Calculated properties

PBEsol predicts that a neutral In_i center in Cl6 In1 Li2 Rb1 [R-3] (30-atom host supercell) has a calculated largest spacing between adjacent energy levels near the Fermi level of 1.871 eV and a calculated electronic gap between occupied and empty levels of 0.200 eV.
r2SCAN predicts that a Bi_Se center in a sheet of Sb1 Sc1 Se1 Te2 (1/4 substitution) has a calculated largest spacing between adjacent energy levels near the Fermi level of 0.784 eV and a calculated electronic gap between occupied and empty levels of 0.000 eV.
DD-r2SCANH predicts that a neutral Cd_Te center in Cd4 S1 Se1 Te2 [Amm2] (32-atom host supercell) has a calculated largest spacing between adjacent energy levels near the Fermi level of 1.367 eV and a calculated electronic gap between occupied and empty levels of 1.367 eV.
HSE06 predicts that a neutral Cs vacancy in CsBiNb2O7 [Pmc21] (44-atom cell) has a calculated largest spacing between adjacent energy levels near the Fermi level of 3.057 eV, a calculated electronic gap between occupied and empty levels of 0.882 eV, a net spin magnetization integrated over the cell of 1 Bohr magnetons and a largest local spin magnetic moment μ_spin of 0.260 Bohr magnetons.
HSE06 predicts that a Ge_Ga center (site 3 of 4) in Al1 Ga7 Sb8 [Amm2] (1/14 substitution) has a calculated largest spacing between adjacent energy levels near the Fermi level of 0.268 eV and a calculated electronic gap between occupied and empty levels of 0.000 eV.
HSE06 gives Cd3 Hg1 Se2 Te2 [Cm] a calculated largest spacing between adjacent energy levels near the Fermi level of 0.949 eV and a calculated electronic gap between occupied and empty levels of 0.949 eV.
HSE06 predicts that P substituting for O (2-fold site) in LiNbO3 [Pm] (1 in 18) has a calculated largest spacing between adjacent energy levels near the Fermi level of 1.420 eV, a calculated electronic gap between occupied and empty levels of 1.420 eV, a net spin magnetization integrated over the cell of 1 Bohr magnetons and a largest local spin magnetic moment μ_spin of 0.337 Bohr magnetons. When undoped LiNbO3 (ferroelectric, R3c) is measured, the optical gap is 3.78 eV (direct, optical absorption).
r2SCAN gives an O_N center (next to 3 Al and 1 Sc) in Al2 Ga1 N6 Sc3 [Cm] (x_O = 8.33%) a calculated largest spacing between adjacent energy levels near the Fermi level of 2.367 eV and a calculated electronic gap between occupied and empty levels of 0.000 eV.
HSE06 gives a Pb_Mg center in magnesium carbodiimide [R-3m] (x_Pb = 25%) a calculated largest spacing between adjacent energy levels near the Fermi level of 3.257 eV and a calculated electronic gap between occupied and empty levels of 3.257 eV.
sX-LDA gives a neutral O vacancy (next to 3 Pt) in a sheet of SnPt2O6 (27-atom cell) (remark: doubtful: the run may have ended in a false, metastable or unconverged electronic or spin state) a calculated largest spacing between adjacent energy levels near the Fermi level of 1.810 eV and a calculated electronic gap between occupied and empty levels of 1.810 eV.
r2SCAN gives Ge [P43212] a calculated largest spacing between adjacent energy levels near the Fermi level of 0.720 eV and a calculated electronic gap between occupied and empty levels of 0.720 eV.
GW (G₀W₀@r2SCAN) predicts that a neutral v_F center (site 1 of 4) in F4 H5 In1 N1 O1 [P-1] (24-atom host supercell) has a calculated largest spacing between adjacent energy levels near the Fermi level of 3.142 eV and a calculated electronic gap between occupied and empty levels of 2.727 eV.
HSE06 gives Cr substituting for Mo in Mo3Te4 [R-3] (1 in 12) a calculated largest spacing between adjacent energy levels near the Fermi level of 0.696 eV and a calculated electronic gap between occupied and empty levels of 0.000 eV. In the lab, undoped Mo3Te4 (hR15, R-3) shows a band gap of 0 eV (a metal, no gap).
B3PW91 predicts that P substituting for O in cubic BaZrO3 [Pm-3m] (8.33% P) has a calculated largest spacing between adjacent energy levels near the Fermi level of 2.591 eV, a calculated electronic gap between occupied and empty levels of 0.000 eV, a net spin magnetization integrated over the cell of 1 Bohr magnetons and a largest local spin magnetic moment μ_spin of 0.342 Bohr magnetons. Measurements on undoped BaZrO3 (Pm-3m) find a band gap of 4.93 eV (powder, diffuse reflectance).
HISS predicts that F5 Mn1 Rb2 [P4/mmm] (remark: doubtful) has a calculated largest spacing between adjacent energy levels near the Fermi level of 5.454 eV.
PBEsol gives Al2 Bi2 O7 Sr1 [R32] a calculated largest spacing between adjacent energy levels near the Fermi level of 3.324 eV and a calculated electronic gap between occupied and empty levels of 3.324 eV.
DD-RSH-CAM gives a neutral Se_S center (next to 3 Ga) in Ga2 In2 S1 Se3 [Pm] (32-atom host supercell) a calculated largest spacing between adjacent energy levels near the Fermi level of 1.786 eV and a calculated electronic gap between occupied and empty levels of 1.786 eV.
DD-RSH-CAM gives ScAgTe2 [R3m] a calculated largest spacing between adjacent energy levels near the Fermi level of 1.188 eV and a calculated electronic gap between occupied and empty levels of 1.188 eV.
r2SCAN gives a Se_P center (site 4 of 6) in Al1 Ga1 In4 P6 [P3m1] (1/18 substitution) (remark: doubtful) a calculated largest spacing between adjacent energy levels near the Fermi level of 0.742 eV.
HSE06 predicts that Al1 In1 P2 [Aem2] has a calculated largest spacing between adjacent energy levels near the Fermi level of 2.247 eV and a calculated electronic gap between occupied and empty levels of 2.247 eV. Experimentally, Al0.5In0.5P (alloy, F-43m) has a smallest direct gap of 2.69 eV (film, 5 K).
HSE06 predicts that B-tantalum(V) oxide [C2/c] has a calculated largest spacing between adjacent energy levels near the Fermi level of 4.671 eV and a calculated electronic gap between occupied and empty levels of 4.671 eV. When Ta2O5 (Amm2) is measured, the band gap is 4.0 eV (powder, diffuse reflectance).
HSE06 predicts that a Be_Ga center in NaCl-type gallium mononitride (1/27 substitution) has a calculated largest spacing between adjacent energy levels near the Fermi level of 2.040 eV and a calculated electronic gap between occupied and empty levels of 0.000 eV. Measurements on undoped GaN (P63mc) find a band gap of 3.4 eV (bulk).
HSE06 gives a Rh_Si center in chalcopyrite-type zinc silicon diphosphide (x_Rh = 12.5%) a calculated largest spacing between adjacent energy levels near the Fermi level of 0.510 eV, a calculated electronic gap between occupied and empty levels of 0.000 eV, a net spin magnetization integrated over the cell of 1 Bohr magnetons and a largest local spin magnetic moment μ_spin of 0.418 Bohr magnetons. Experimentally, ZnSiP2 (chalcopyrite, I-42d) has a band gap of 2.1 eV (earlier experiments on single crystals).
HSE06 predicts that Al3 B2 In1 P6 [P1] has a calculated largest spacing between adjacent energy levels near the Fermi level of 1.235 eV and a calculated electronic gap between occupied and empty levels of 1.235 eV.
TASK predicts that Al1 Nb2 O8 Sc1 [Cm] has a calculated largest spacing between adjacent energy levels near the Fermi level of 4.269 eV and a calculated electronic gap between occupied and empty levels of 4.269 eV.
HSE06 predicts that Hg3 Mg1 Te6 Zn2 [P3m1] has a calculated largest spacing between adjacent energy levels near the Fermi level of 0.665 eV and a calculated electronic gap between occupied and empty levels of 0.665 eV.
HSE06 gives substitutional K on the Rb site in RbBaRhF6 [F-43m] (substituted fraction x = 1/4) a calculated largest spacing between adjacent energy levels near the Fermi level of 4.639 eV and a calculated electronic gap between occupied and empty levels of 4.639 eV.
HSE06 gives Al3 Ga2 N5 [R3m] a calculated largest spacing between adjacent energy levels near the Fermi level of 4.182 eV and a calculated electronic gap between occupied and empty levels of 4.182 eV. In the lab, Al0.6Ga0.4N (alloy, wurtzite, P63mc) shows a band gap of 4.72 eV (film, 295 K, optical transmission).
HSE06 gives Ca2MnWO6 [P21/c] (remark: not the ground state) a calculated largest spacing between adjacent energy levels near the Fermi level of 2.622 eV, a calculated electronic gap between occupied and empty levels of 2.622 eV and a largest local spin magnetic moment μ_spin of 4.400 Bohr magnetons. Experiment gives Ca2MnWO6 (P21/c) an ordered moment of 4.91 μB (for Mn, 1.9 K, neutron powder diffraction).
HSE06 gives a Ge_Al center (site 1 of 2) in Al2 As6 B1 Ga3 [P3m1] (1/6 substitution) a calculated largest spacing between adjacent energy levels near the Fermi level of 0.718 eV and a calculated electronic gap between occupied and empty levels of 0.000 eV.
MN15 predicts that Ag3 As2 O8 Sc1 [C2/m] has a calculated largest spacing between adjacent energy levels near the Fermi level of 4.593 eV and a calculated electronic gap between occupied and empty levels of 4.593 eV.
HSE06 predicts that In substituting for Cd (site 1 of 5) in Cd5ZnS6 [Pm] (1 in 20) has a calculated largest spacing between adjacent energy levels near the Fermi level of 1.992 eV and a calculated electronic gap between occupied and empty levels of 0.000 eV.